RbNaSrBr4 [Imma] was studied in DFT-r2SCAN, where its net magnetization equals 0.00 μB per atom.
Within DFT-r2SCAN, LiAgI2 [I41/amd] is found to have a r2SCAN electronic dielectric constant of 5.03.
BiU2N2 [I4/mmm] was studied in DFT-r2SCAN, where its site magnetic moment (max.) equals 1.41 μB, its saturation magnetization equals 0.37 T, its magnitude of the spin polarisation of the Fermi-level density of states equals 68 % and its min(E_non-FM) − E_FM equals 9 meV per magnetic atom.
Within DFT-r2SCAN, KZnN [P-6m2] is found to have a mass per unit volume of 3.99 g/cm³, an energy above the lowest-energy combination of other phases of 113 meV atom⁻¹ and a cohesive energy (E_coh) of 2.40 eV per atom.
CsLiAs2O6 [P1] was studied in DFT-r2SCAN, where its r2SCAN electronic dielectric constant equals 2.66.
NaMnTiBr6 [P312] was studied in r²SCAN+U+rVV10 (remark: the magnetic order is undecided), where its site magnetic moment (max.) equals 4.55 μB, its saturation magnetization equals 0.00 T and its min(E_non-FM) − E_FM equals -0.2 meV per magnetic atom.
Within DFT-r2SCAN, KLaTiReO6 [P42/mmc] is found to have a mass per unit volume of 6.89 g/cm³, an energy above the lowest-energy combination of other phases of 55 meV atom⁻¹, a cohesive energy (E_coh) of 6.19 eV per atom and a N(E_F) of 0.05 per eV per atom.
Sb2TeSe2 [Pm] was studied in HSE06 under pressure (with r²SCAN+rVV10's cells and pressures), where its HSE06 band gap volume deformation potential equals 1.90 eV and its volume deformation potential a_V of the smallest direct HSE06 gap equals 2.03 eV.
Within DFT-PBE, Cu2SnS3 [Cc] is found to have a formation energy from the elements of -0.34 eV per atom. Experimentally, Cu2SnS3 (Cc) has a formation enthalpy of -263.8 kJ/mol, or -0.4557 eV/atom (powder, measured enthalpy of 2CuS + SnS reaction).
Within DFT-HSE06, CaCrAs [P4/nmm] is found to have a bandgap calculated with the HSE06 hybrid functional of 0.14 eV.
Within r²SCAN+U, MoO [P42/mmc] is found to have a site magnetic moment (max.) of 2.01 μB, a saturation magnetization of 0.00 T and a min(E_non-FM) − E_FM of -395 meV per magnetic atom.
Li6Zr2O7 [C2/c] was studied in DFT-r2SCAN, where its formation energy from the elements equals -2.78 eV per atom.
LaGdI5Br [P1] was studied in DFT-r2SCAN, where its mass per unit volume equals 4.37 g/cm³, its energy above the lowest-energy combination of other phases equals 23 meV atom⁻¹ and its cohesive energy (E_coh) equals 3.71 eV per atom.
Within r²SCAN+U, Sr3Fe2W2O12 [R3] is found to have a net magnetization of 0.00 μB per atom.
Cu2Cr5Se8 [R-3m] (element: Cu) was studied in r²SCAN+rVV10, where its calculated E_g (Cu fully extracted) equals 0.00 eV.
Within DFT-r2SCAN, Zr6NiSb2 [P-62m] is found to have a shear modulus of 66.6 GPa and a Young's modulus E of 169 GPa.